{"formula": "MnO2", "sg": "Fd-3m", "xc": "DFT (LDA)", "remark": "not the ground state", "computed largest Eg near the Fermi energy [eV]": 0.420, "computed energy gap between occupied and unoccupied states [eV]": 0.420, "lab value": "MnO2 (P42/mnm): band gap = 0.26 eV (powder)"}
{"formula": "Y₃PdIn₂Al₃ intermetallic", "sg": "#189", "case": "(10-10) surface, film thickness 18.5 Å", "xc": "r²SCAN+SOC", "WF [eV]": 3.55}